DFT results

When Si4H8N2S2 [C2/c] (-2% (100) biaxial strain) is calculated with rVV10, the volume is 13.4 Å^3/atom.
We ran DFT-HSE06 on GaAu3Sr [P4/nmm] and found that its volume is 22.6 Å^3/atom.
When Pt2VS2Se4 [P-3m1] (ferromagnetically ordered) is calculated with r2SCAN+D3(BJ), the volume is 19.9 Å^3/atom.
When InPt2 [P63/mmc] (+2% (0001) biaxial strain) is calculated with DFT-PBEsol, the volume is 17.1 Å^3/atom.
We ran vdW-DF-C09 on V2S5 [Pmmn] and found that its volume is 23.1 Å^3/atom.
We ran r2SCAN+D3(BJ) on ZrSe5 [Cmcm] and found that its volume is 26.2 Å^3/atom.
We ran BEEF-vdW on orthorhombic PdGe (-2.4% (001) biaxial strain) and found that its volume is 16.6 Å^3/atom. Measurements on unstrained PdGe (Pnma) find a volume of 15.75 Å³/atom (diffraction).
We ran DFT-HSE06 on Al3Pt2 [P-3m1] and found that its volume is 15.9 Å^3/atom.